Calculated properties

Task: estimate the HSE06 result for ordered Mg0.5Zn0.5O (Cmmm, No. 65) (+1.5% (001) biaxial strain).
Answer: calculated smallest direct gap 3.771 eV
Experiment gives Mg0.5Zn0.5O (alloy, P63mc) a band gap of 4.5 eV (film).

Q: What does HSE06 give for LaLuO6Sc2 (P3m1, No. 156)?
A: The calculated smallest direct gap is 5.308 eV.

Q: What does vdW-DF3-opt2 give for BaPdS2O6 (C2/c)?
A: The calculated smallest direct gap is 1.435 eV.

Q: What does HSE06 give for Cd2Cs2SSe2 (C2/m, No. 12) (-1% (100) biaxial strain)?
A: The calculated smallest direct gap is 2.325 eV, the energy relative to the unstrained cell is 0.824 meV/atom and the mean in-plane stress, positive in tension is -0.392 GPa.